Task: estimate the PBE result for BaLi2Si [Pmmn, no. 59].
Answer: lattice constant a 4.655 Å, lattice constant b 6.688 Å, lattice constant c 6.371 Å, density 3.002 g/cm³, mean distance to the nearest neighbour 2.862 Å and mean distance from Ba to its 12 nearest neighbours 3.555 Å
Experimentally, it has a = 4.74, b = 6.75, c = 6.25 Å (diffraction, on the paper's own axes) and a density of 2.95 g/cm³ (experimental).